At the Boltzmann equation in the hybrid HSE06 level, ScV2O6 (Cm) (temperature: 300) shows a mean frequency-normalised phonon linewidth at 300 K from HSE06 Boltzmann transport of 5.90 % and a wave-like tunneling fraction of κ_L at 300 K from the Boltzmann transport equation with HSE06 of 23.35 %.
At the DFT (r2SCAN) level, the (11-20) surface of Y2MgZn3 (P-3m1) shows a work function of 3.75 eV.
According to r²SCAN+rVV10, MnSn4 (I4/mmm) has a middle principal plasma frequency normalised by the highest of 1, a solar absorption efficiency of a flat surface of 29 %, a luminous transmittance in daylight (10 nm film) of 19 %, a LSPR quality factor −ε′/ε″ (λ = 1550 nm) of 1.19, an optical reflectance for 1550 nm light of 86 % and a reflectance contrast between polarisations at 1550 nm of 6 points.
At the DFT (r2SCAN) level, Sm₈Sb₃O₈ (#12) shows a volumetric mass density of 7.30 g/cm³, an energy above the convex hull of competing phases of 11 meV/atom and a total density of states (TDOS) at E_F of 0.06 per eV per atom.
At the r²SCAN, with HSE06's ε∞ level, Gd₃SbO₇ (#63) shows an ε_s of 27.8.
According to HSE06+D3, BiSeCl (Pnma) has a calculated energy gap of 2.36 eV.
At the DD-r²SCANH with spin-orbit coupling level, ZnCdSeS (#160) shows a DD-r2SCANH minimum direct gap minus fundamental gap of 0.00 eV.
At the DFT (LDA) level, L21 AlHfNi₂ shows a total magnetic moment per atom of 0.00 μB/atom.
According to DFT (LDA), PtTmGe₂ (#71) (compare: mixture) (remark: 4f levels left out) has a volume V calculated within the local density approximation (LDA) of 18.09 Å³/atom and an energy of formation ΔE_f (DFT-LDA) of -0.895 eV/atom.
According to r²SCAN+rVV10, La3AsS6 (Cmc21) has a total magnetic moment per atom of 0.00 μB/atom.
At the Boltzmann equation in PET-MAD, on a structure that the potential relaxed and DFT didn't level, Sn₂Cd₂As₃P (#5) (temperature: 300) shows an average κ_L at 300 K (MLIP, BTE) of 10.53 W/m-K, a lattice thermal conductivity (LTC) along the highest-LTC direction, MLFF-based BTE, 300 K of 11.46 W/m-K, a lattice thermal conductivity along the least conductive direction at 300 K (BTE, machine-learned potential) of 9.79 W/m-K, a MLIP-based Boltzmann-transport lattice thermal conductivity anisotropy (highest/lowest direction) at 300 K of 1.17, an average isotopically pure lattice thermal conductivity at 300 K (BTE, machine-learning potential) of 10.71 W/m-K and an average phonon linewidth-to-frequency ratio at 300 K from the Boltzmann transport equation with a machine-learned interatomic potential of 1.43 %.
At the DFT (r2SCAN) level, TiZr₃Ra₄O₁₂ (#123) shows a volumetric mass density of 7.94 g/cm³, an energy above the convex hull of competing phases of 14 meV/atom and a cohesive energy per atom of 6.53 eV/atom.
At the DFT (r2SCAN) level, InPd₂Se₃ (#164) shows a phonon-limited resistivity at 300 K along the most conductive direction (r2SCAN, with any spin-orbit correction) of 55.54 micro-ohm cm.
According to DFT (r2SCAN), Tl2MnSnTe4 (I-42m) has a wavenumber of the lowest optical phonon at the Γ point of 18 cm^-1.
According to Boltzmann equation in the hybrid HSE06, aragonite-type strontium carbonate has a HSE06 coherence fraction κ_C/(κ_P + κ_C) at 300 K of 11.99 %, a max/min LTC anisotropy at 300 K (DFT-HSE06 + BTE) of 1.02, a smallest principal value of the HSE06 BTE lattice thermal conductivity tensor at 300 K of 2.50 W/m-K, a mean relative phonon linewidth at 300 K (HSE06) of 3.9 % and a mean phonon thermal conductivity at 300 K from Boltzmann transport with the HSE06 hybrid functional of 2.52 W/m-K. In experiments on it, the thermal conductivity is 1.34 W/(m K) (polycrystal, 99% dense, 304 K, steady state).
At the Boltzmann equation in r²SCAN level, AlGd₃O₆ (#36) shows a relative coherence contribution to the lattice thermal conductivity at 300 K (BTE, r2SCAN) of 7.53 % and a r2SCAN BTE mode-averaged phonon linewidth normalized by frequency at 300 K of 1.97 %.
According to Boltzmann equation in r²SCAN, cesium tetrabromozincate (Cs₂ZnBr₄) (#62) has a r2SCAN BTE mode-averaged phonon linewidth normalized by frequency at 300 K of 35.50 %.
At the r²SCAN+rVV10 level, hexagonal yttrium oxysulphide shows a G of 72 GPa and a tensile modulus of 183 GPa.
At the r²SCAN+rVV10 level, IrSr₆Na₂ (#225) shows a cell volume per atom of 46.5 Å³/atom.
According to DFT (r2SCAN), beta-LaSc3(BO3)4 (R32) has a cell volume per atom of 11.1 Å³/atom. Experiment gives LaSc3(BO3)4 (Cc) a volume of 11.10 Å³/atom (diffraction).
According to DFT (r2SCAN), CdMgTe₂ (#115) has a calculated E_g^dir of 2.00 eV.
According to DFT (r2SCAN), HfZnN₂ (#156) has a Debye-averaged speed of sound of 3.48 km/s, a maximum speed of sound in any direction of 6.40 km/s, a minimum sound velocity over all directions of 2.47 km/s, a Z_ac (polycrystalline) of 55.2 MRayl and a Cahill's glass limit of the phonon thermal conductivity at 300 K of 1.11 W/m-K.
At the DFT (r2SCAN) level, a (113) slab of Os₄Sc₃Pa (#123) shows a surface energy of 2.19 J/m².
At the DFT (r2SCAN) level, Cu₂CaSi (#14) shows a calculated energy gap of 0.00 eV.
At the hybrid DFT (HSE06) level, ThSiO4 (I41/amd) shows a calculated energy gap of 6.94 eV.
At the r²SCAN+U level, Fe₃Sr₃SbSi₂O₁₄ (#150) shows a calculated E_g^dir of 3.20 eV and a calculated electronic band gap E_g with SOC included of 2.98 eV.
At the r²SCAN+U level, V₆CdCu₉Rb₂O₂₆ (#6) shows a G of 27 GPa and a tensile modulus of 73 GPa.
According to DFT (r2SCAN), IrLaGeO (#129) has a total magnetic moment per atom of 0.00 μB/atom.
At the r²SCAN+U level, V₄CaO₉ (#85) shows a cell volume per atom of 12.3 Å³/atom. Measurements on V4CaO9 (P4/n) find a volume of 12.42 Å³/atom (diffraction).
According to r²SCAN+rVV10, a (110) slab of TlHClF (#46) (remark: perhaps lowered by a distortion) has a surface energy of 0.49 J/m².
At the DFT (r2SCAN) level, GaCo₅Mn₄ (#123) shows a G of 112 GPa and a tensile modulus of 280 GPa.
At the DFT (r2SCAN) level, Pd₅Mg₂Te (#55) shows a photon-energy span of the hyperbolic band of 0.00 eV, a C* (CIE L*C*h) of 5.6, a CIELAB L* of 81, a redness (a*) of -2, a color coordinate b* of 5 and a minimum plasma energy over polarizations of 3.76 eV.